First-principles data

r²SCAN+rVV10 predicts that SrCaS2 [R-3m] has a shear modulus of 39 GPa and an elastic modulus (E) of 97 GPa. r2SCAN meta-GGA gives Mg3Ni4Bi3 [P3m1] a magnetic moment of 0.00 Bohr magnetons per atom. r²SCAN+U+rVV10 gives Rb4Mg2FeCl11 [Amm2] a formation enthalpy of -1.95 eV atom⁻¹. r2SCAN meta-GGA predicts that Tm3AuC [Pm-3m] (remark: 4f moments left out) has a maximum magnetic moment on an individual atom of 0.14 Bohr magnetons, a J_s of 0.12 T and a magnitude of the spin polarisation P at the Fermi energy of 39 %. r2SCAN meta-GGA gives FeRh3 [I4/mmm] a formation enthalpy of -0.10 eV atom⁻¹. r2SCAN meta-GGA predicts that Ca4FeO5 [R-3m] has a mass density of 3.83 g/cm^3, a formation energy ΔE_cp relative to the most competing phases of 73 meV atom⁻¹ and an energy of cohesion of 5.52 eV atom⁻¹. r²SCAN+rVV10 gives Tl4I3Br [Im-3m] a magnetic moment of 0.00 Bohr magnetons per atom. GGA-PBE predicts that Eu2CuS3 [Cmcm] has a volume per atom of 22.1 A^3/atom. HSE06 hybrid DFT gives Li3SbS4 [Pmn2_1] a computed min. direct gap of 3.43 eV. r²SCAN+U+rVV10 gives NaNiPO4·H2O [Pmn2_1] a formation enthalpy of -1.85 eV atom⁻¹. r2SCAN meta-GGA gives ScRuAl [Cmcm] a formation enthalpy of -0.65 eV atom⁻¹. GGA-PBE predicts that Pr3Au3Bi4 [I-43d] (no spin) has a formation enthalpy of -0.75 eV atom⁻¹. HSEsol gives Sr2ZnO2Br2 [P-3m1] a magnetic moment of 0.00 Bohr magnetons per atom. r2SCAN meta-GGA gives TlMgVO4 [P31c] a mass density of 4.72 g/cm^3 and an energy of cohesion of 5.20 eV atom⁻¹. GGA-PBEsol predicts that CoRh [P4/nmm] has a formation enthalpy of 0.06 eV atom⁻¹. HSE06 hybrid DFT predicts that CuIn5Te8 [P-42m] has a computed band gap of 1.09 eV. When CuIn5Te8 (alloy, I-42m) is measured, the band gap is 0.94 eV (UV-vis absorption). r2SCAN meta-GGA predicts that Ba5As2Te2 [C2/m] has a volume per atom of 47.2 A^3/atom. r²SCAN+rVV10 predicts that Cs3As7 [P-1] (no spin) has a computed band gap of 1.66 eV. GGA-PBE gives Tl4V2O7 [P-3m1] a formation enthalpy of -1.73 eV atom⁻¹. PBEsol+DMFT at 600 K with a fixed double counting, paramagnetic predicts that TiTaCo4Al2 [R-3m] (double counting: fixed, kelvin: 600) has a gap in the paramagnetic DMFT spectral function of 0.0 eV, an effective mass enhancement from dynamical mean-field theory of 1.8, a Sommerfeld coefficient γ per formula unit from DMFT of 44.6 mJ/(mol K²), a largest dynamically screened local magnetic moment along a single axis in the paramagnetic phase (DMFT) of 0.4 Bohr magnetons and a largest instantaneous local magnetic moment along one axis from DMFT of 1.58 Bohr magnetons. GGA-PBE gives Li2(BF4)F [P4_222] a magnetic moment of 0.00 Bohr magnetons per atom. HSE06 hybrid DFT predicts that WO3 [P-62m] has a computed band gap of 3.04 eV. Experimentally, WO3 (P21/c) has a band gap of 2.8 eV (n-type). a hybrid's calculation of manganese's light (HSE06 ΔSCF on r²SCAN+U's structure, scaled to measurement) gives Ba2LuNbO6 [I4/m] (ion: Mn4+) a Mn⁴⁺ ²E emission energy of 1.84 eV. GGA-PBE predicts that Y2O2(TeO3) [P-1] has a mass density of 5.34 g/cm^3 and an energy of cohesion of 5.95 eV atom⁻¹. r²SCAN+rVV10 gives LuAc3Te6 [R-3c] a computed band gap of 1.32 eV. r2SCAN meta-GGA gives La2Rh9Ga6 [P6/mmm] a formation enthalpy of -0.64 eV atom⁻¹. r2SCAN meta-GGA gives ScCoNi4 [F-43m] a magnetic moment of 0.56 Bohr magnetons per atom. r2SCAN meta-GGA predicts that HoCu2Au4 [I4/mmm] (remark: 4f moments left out) has a magnetic moment of 0.00 Bohr magnetons per atom. r2SCAN meta-GGA gives Mn4FeCo2 [I4/mmm] a mass density of 7.25 g/cm^3, an energy of cohesion of 4.00 eV atom⁻¹ and a N(E_F) of 0.42 per eV per atom. r2SCAN meta-GGA predicts that NaZnPO4 [P2_1/c] has a formation enthalpy of -2.23 eV atom⁻¹. BEEF-vdW predicts that L12 LaPb3 [Pm-3m] has a mass density of 9.96 g/cm^3 and a N(E_F) of 0.80 per eV per atom. r²SCAN+rVV10 predicts that NdCu4Te4 [R-3m] has a volume per atom of 25.1 A^3/atom.